Computed values

monoclinic AgTiO(AsO4) in C2/c, (110) surface plane, terminated by O over AgOAs
functional: r2SCAN meta-GGA
outer atoms move out from slab middle (O): -0.07 Å

rhombohedral Bi2TeS2 in R3m, N(S), 3a site (0, 0, 0.83), most favorable growth conditions for the defect
functional: r²SCAN+rVV10 with HSE06 band edges
formation energy with Fermi level at valence band top (charge +3): 2.44 eV
formation energy with Fermi level at valence band top (charge +2): 2.92 eV
formation energy with Fermi level at valence band top (charge +1): 3.41 eV
formation energy with Fermi level at valence band top (charge -1): 3.57 eV

monoclinic Ti(SeO3)2 in P2_1/c, F(O), 4e (0.1, 0.05, 0.75), under optimal growth conditions for forming this defect
functional: r²SCAN with HSE06 band edges
formation energy with Fermi level in mid gap: 0.13 eV

BaCuScS3 in Cmcm, Cu migration by the interstitial mechanism, charge: 1, path: the easiest that leads in all three directions
functional: r²SCAN on a learned potential's paths
migration barrier in all three directions: 1.49 eV

tetragonal yttrium zirconium nitride (Y4ZrN5) in I4/m, (100) surface plane, terminated by half a layer of ZrN over YN
functional: r2SCAN meta-GGA
tensile surface stress averaged over directions: 0.8 N/m

α-aluminum(III) oxide, Y(Al)–V(Al) pair
functional: HSE06 hybrid DFT
remark: Y_Al–v_Al(+2) can rearrange into a lower defect; the host may rearrange around Y_Al–v_Al(+2); Y_Al–v_Al can rearrange into a lower defect; v_Al(+2) can rearrange into a lower defect; the host may rearrange around v_Al(+2); v_Al can rearrange into a lower defect
binding energy (positive if they attract) (Y_Al(0) + v_Al(+2) → Y_Al–v_Al(+2)): 0.87 eV

Hf2TaSe6 in C2/m
functional: r²SCAN+rVV10
calculated layer band gap: 0.00 eV

BaAg2O2 in I41/amd, interstitial O
functional: r²SCAN with HSE06 band edges
remark: further charges may be stable
unpaired electrons (charge 0): 0.00
unpaired electrons (charge -1): 1
unpaired electrons (charge -2): 0.00

tetragonal Y-Zr-Zn compound Y3ZrZn4 in P4/mmm, (201) surface plane, terminated by Zn over Y, Zn, Y, Zn and Zr and, on the other side, terminated by Y over Zn and Zr
functional: r2SCAN meta-GGA
mean surface energy: 1.49 J/m²
mean tensile surface stress averaged over directions: 0.8 N/m

orthorhombic silver gallium disulfide, hole self-trapping
functional: r2SCAN meta-GGA
remark: no self-trapped carrier was found
trapping energy: 0.00 eV

hexagonal strontium beryllium oxide (SrBe3O4) in P-62c, Ga(Be), 4f position, fractional coordinates 1/3, 2/3, 0.57
functional: r²SCAN with HSE06 band edges
zero phonon line (hole capture at charge -1): 4.18 eV
relaxation energy (hole capture at charge -1): 2.14 eV
mean phonon energy (hole capture at charge -1): 44 meV
lower bound on the Huang Rhys factor (hole capture at charge -1): 48.1
classical barrier to nonradiative capture (hole capture at charge -1): 0.49 eV
emission peak if radiative (hole capture at charge -1): 2.05 eV

triclinic C7H14ClN10NdO6 in P-1
functional: r²SCAN+rVV10
remark: 4f levels left out
layer electron affinity: 1.69 eV
layer thickness between outermost nuclei: 9.25 Å
layer spacing in the crystal: 8.40 Å
shortest contact between layers: 1.87 Å

tetragonal Sc5SiSe4 in I4/m
functional: r2SCAN meta-GGA
volume: 20.5 Å³/atom

X1 phase yttrium oxyorthosilicate
functional: r2SCAN meta-GGA
formation energy: -3.64 eV/atom
experimental value: Y2SiO5 (C2/c): formation enthalpy -2868 kJ/mol (high-temperature drop solution calorimetry)

tetragonal silver copper aluminum sulfide (AgCuAl2S4) in I-42m, Ag(Cu), growth conditions most conducive to defect formation
functional: r²SCAN with HSE06 band edges
formation energy with Fermi level at valence band top (charge 0): 0.19 eV
formation energy with Fermi level at valence band top (charge -1): 3.56 eV

monoclinic Al4(P2S6)3 in C2, As(S), Wyckoff position 4c at (0.08, 0.18, 0.23)
functional: HSE06 hybrid DFT
transition level above valence band (+1/0): 1.16 eV
transition level below conduction band (+1/0): 2.04 eV
transition level above valence band (0/-1): 1.19 eV
transition level below conduction band (0/-1): 2.01 eV